First-principles data

formula; symmetry; case; theory; remark; result; experiment
TaOsBe; P-62m; -; r²SCAN; -; magnetic moment per atom 0.00 Bohr magnetons per atom; -
MnPdO₄; I4₁md, #109; -; r²SCAN; -; E_f -1.20 eV per atom; -
K₂PtAs₂; Cmcm, #63; -; optB86b-vdW; -; "ρ_calc 5.12 g/cm3; energy above the lowest-energy combination of other phases 5 meV/atom"; -
tavorite lithium iron fluorosulfate; -; start: r²SCAN; spin-polarised G0W0@r²SCAN (with PBEsol+U's spin-orbit coupling added); -; "fundamental gap from one-shot GW on top of r2SCAN with SOC included 4.89 eV; CBM exchange splitting Δ_ex (G₀W₀/r²SCAN + SOC) 0.00 eV; position of the lowest empty d state relative to the CBM from r²SCAN-based G₀W₀ with spin-orbit coupling 0.00 eV"; -
FeB4; Pnnm; -; GGA-PBE; -; cell volume per atom 7.2 Å^3/atom; volume = 7.28 Å³/atom (diffraction)
YBO₂Se; Cmc2₁, #36; -; GGA-PBE; -; "ρ_calc 3.53 g/cm3; energy above the lowest-energy combination of other phases -18 meV/atom; cohesive energy 6.35 eV per atom"; -
Li3AuS2; Ibam; -; r²SCAN; -; clamped-ion permittivity ε_∞ computed with the r2SCAN functional 5.05; -
Ti2SnS5; C2/m; -; r²SCAN+rVV10; -; cell volume per atom 21.8 Å^3/atom; -
CuGe₄P₃; P222₁, #17; -; r²SCAN; -; "ρ_calc 4.62 g/cm3; cohesive energy 3.77 eV per atom; Fermi-level density of states 0.025 per eV per atom"; -
Cr(SO₄)F; C2/c, #15; -; r²SCAN+U; -; "largest site-resolved magnetic moment 2.39 μB; μ_0M_s 0.00 T; energy by which FM order is favored over the best competing order -4 meV per magnetic atom"; -
CoZrI₄Br₂; C2/m, #12; -; r²SCAN+U; -; "ρ_calc 4.16 g/cm3; energy above the lowest-energy combination of other phases 36 meV/atom"; -
Bi₂Mn₄Se₇; R3m, #160; -; r²SCAN+rVV10; -; magnetic moment per atom 0.00 Bohr magnetons per atom; -
CsLiMn₂P₂; P4/nmm, #129; -; r²SCAN+rVV10; -; E_f -0.71 eV per atom; -
CaNiF5; Immm; -; r²SCAN+U; -; "largest site-resolved magnetic moment 0.87 μB; μ_0M_s 0.00 T; energy by which FM order is favored over the best competing order -61 meV per magnetic atom"; -
Li₂MnSnSe₄; I4̄, #82; -; r²SCAN+rVV10; -; "ρ_calc 4.17 g/cm3; energy above the lowest-energy combination of other phases -4 meV/atom; cohesive energy 3.57 eV per atom"; Li2MnSnSe4 (orthorhombic): density = 4.126 g/cm³ (X-ray density)
LaYPd6; Fm-3m; -; r²SCAN; -; E_f -0.85 eV per atom; -
CaNiMn₂O₅; Pbcm, #57; -; r²SCAN+U; -; magnetic moment per atom 0.00 Bohr magnetons per atom; -
Na2LiScO2(N3)2; C2/m; -; DD-r²SCANH; -; DD-r2SCANH minimum direct gap minus fundamental gap 0.32 eV; -
Zr₂NbMoCl₂; P4mm, #99; -; rev-vdW-DF2; -; E_f -0.77 eV per atom; -
Rb₃CuC₄; I4/mmm, #139; -; HSE; -; cell volume per atom 30.0 Å^3/atom; -
LaAuSn; P6₃/mmc, #194; -; r²SCAN; -; "modulus of rigidity 36 GPa; Young's modulus 92 GPa"; -
LiAlSi₂N₄; P1, #1; -; GGA-PBE; -; E_f -1.14 eV per atom; -
RhSn₄; Pmmn, #59; -; GGA-PBE; -; magnetic moment per atom 0.00 Bohr magnetons per atom; -
KBaLaVO5; P4/n; -; r²SCAN; -; "largest site-resolved magnetic moment 0.70 μB; μ_0M_s 0.00 T; energy by which FM order is favored over the best competing order -1 meV per magnetic atom"; -
barium thiosilicate; Pnma, #62; -; r²SCAN; -; clamped-ion permittivity ε_∞ computed with the r2SCAN functional 4.68; -
neodymium manganite; Pnma, #62; double counting: following, kelvin: 600; PBEsol+DMFT at 600 K, paramagnetic; "4f levels left out; 4f moments left out"; "DMFT gap in the paramagnetic phase 0.0 eV; maximum persistent local magnetic moment along one axis in the paramagnetic state (DMFT) 3.9 μB; maximum DMFT instantaneous local moment √⟨m_z²⟩ 3.99 μB"; -
LuPdIn; P-62m; -; r²SCAN; -; magnetic moment per atom 0.00 Bohr magnetons per atom; -
Cs2SiF6; P-3m1; -; r²SCAN0; -; cell volume per atom 17.2 Å^3/atom; Cs2SiF6 (Fm-3m): volume = 19.52 Å³/atom (diffraction)
FeCrS3; C2/m; -; r²SCAN; -; E_f -0.74 eV per atom; -
Mo4NiSiB2; I4/mcm; -; GGA-PBE; -; "ρ_calc 8.46 g/cm3; energy above the lowest-energy combination of other phases 68 meV/atom; cohesive energy 6.26 eV per atom; Fermi-level density of states 0.71 per eV per atom"; -
Na₃ScCl₆; P4₂/mmc, #131; -; HSE; -; calculated smallest direct band-gap energy E_g,dir 5.33 eV; -
GdNiAs; P6₃/mmc, #194; -; r²SCAN; -; "modulus of rigidity 54.6 GPa; Young's modulus 141 GPa"; -